Computed values

Task: estimate the DFT-PBEsol result for ordered Hf0.5Ti0.5C (P4/mmm).
Answer: DOS near EF (about ±0.4 eV) 0.162 states/eV per atom

Q: What does DFT (LDA) give for a neutral Pb-site vacancy in Pb3Y5 (P6_3/mcm) (32-atom cell, Pb-rich growth conditions) (remark: doubtful: it includes the strain energy of another functional's geometry)?
A: The formation energy is 3.79 eV.

Task: estimate the PBE0@PBE result for a 2D slab of ordered In0.5Ga0.5Se (P3m1) (1L) (remark: doubtful).
Answer: IP 6.68 eV

Q: What does DFT-PBE give for a neutral Sn-site vacancy (site 2 of 2) in SnSi2C3 (P3m1) (periodic cell with 36 atoms)?
A: The average nearest-neighbor outward relaxation at the defect site is -0.056 Å and the largest host-atom relaxation distance is 0.178 Å.

Q: What does DFT (LDA) give for a neutral Si self-interstitial in low cristobalite (SiO2) (periodic cell with 24 atoms)?
A: The calculated widest gap in the density of states around EF is 2.264 eV and the calculated electronic gap between occupied and empty levels is 1.657 eV.
Experimentally, undoped SiO2 (phase not stated) has a band gap of 9.0 eV (300 K).

Q: What does SevenNet-l3i5 (machine-learned potential) give for the (010) surface of CrB-type YGe (Cmcm) (10.8 Å film)?
A: The surface energy is 0.67 J m⁻².

Q: What does r2SCAN+SOC give for a (001) slab of TiHf2CN2 (I4/mmm) (d_slab = 20.6 Å)?
A: The surface energy is 1.15 J m⁻².

Task: estimate the revPBE result for double perovskite ScNaCs2F6.
Answer: formation energy per atom -3.20 eV/atom

Q: What does hybrid DFT (HSE06) give for a (110) slab of CaSrPBr (P4/mmm) (d_slab = 12.3 Å)?
A: The IP is 3.66 eV.

Q: What does HSEsol give for 4H-SnS2?
A: The calculated widest gap in the density of states around EF is 1.828 eV and the calculated electronic gap between occupied and empty levels is 1.828 eV.
As measured, it has a band gap of 2.22 eV (4-layer polytype, optical absorption).

Q: What does PBE+D3 give for Ga3AsSbP (Cm)?
A: The hole eff. mass (directional harmonic avg.) is 0.102 mₑ.

Q: What does optB86b-vdW give for BNbO4 (I4_1/amd) (remark: doubtful: it includes the strain energy of another functional's geometry)?
A: The formation energy per atom is -2.82 eV/atom.

Task: estimate the PBE+D3(BJ) result for beta-TiCl3 (P63/mcm) (remark: doubtful).
Answer: DOS near EF (about ±0.4 eV) 0.481 states/eV per atom

Q: What does DFT-PBE give for a neutral N-site vacancy (site 5 of 6) in Al2Sc3YN6 (P3m1) (relative to the pure elements, supercell of 48 atoms)?
A: The formation energy is 3.45 eV.

Task: estimate the rigid-ion Morse (force field) result for SnGe2SiO8 (C2).
Answer: arithmetic mean of the Voigt and Reuss shear moduli 20.61 GPa, VRH-averaged elastic modulus E 32.89 GPa and highest zone-center phonon frequency of the computed cell 1061 cm-1

Q: What does MACE-MPA-0 (machine-learned potential) give for ordered Ta0.75Nb0.25P (C2)?
A: The S-wave velocity of the polycrystalline material is 3.530 km/s and the θD from the mean sound velocity is 468.1 K.

Q: What does PBE+D3(BJ) give for BiSb3Te6 (Cm)?
A: The lattice constant a is 7.445 Å, the b is 4.305 Å and the unit-cell parameter c is 20.12 Å.

Q: What does BLYP give for a (110) slab of ordered Zr0.5Ti0.5N (P4/mmm) (d_slab = 4.4 Å) (remark: doubtful: it includes the strain energy of another functional's geometry)?
A: The surface energy is 0.95 J m⁻².

Task: estimate the DFT-PBEsol result for a neutral Ti antisite on the Sr site in cubic TiSrO3 (Pm-3m) (relative to the pure elements, supercell of 35 atoms).
Answer: formation energy 5.04 eV

Task: estimate the r2SCAN+rVV10 result for a sheet of rhombohedral Bi2Se3 (R-3m) (1 layer).
Answer: EA 5.00 eV

Task: estimate the PBE+D3(BJ) result for WMoTe4 (Cm) (remark: doubtful).
Answer: static relative permittivity 18.6

Q: What does AM05 give for a (010) slab of MoVH (Cm) (d_slab = 6.3 Å)?
A: The work function is 3.54 eV.

Task: estimate the PET-OMAD-S+D3(BJ) (machine-learned potential) result for the (11-20) surface of wurtzite InP (P63mc) (10.4 Å film).
Answer: surface energy 0.90 J m⁻²
In the lab, InP (F-43m) shows a surface energy of 0.86 J/m² (single crystal, (110) face, indentation bend fracture).

Q: What does HSE06@PBE give for MgZn3S4 (P3m1)?
A: The calculated widest gap in the density of states around EF is 3.556 eV and the calculated electronic gap between occupied and empty levels is 3.556 eV.
As measured, Zn0.75Mg0.25S (alloy, P63mc) has a band gap of 3.95 eV (film, 300 K, optical transmission).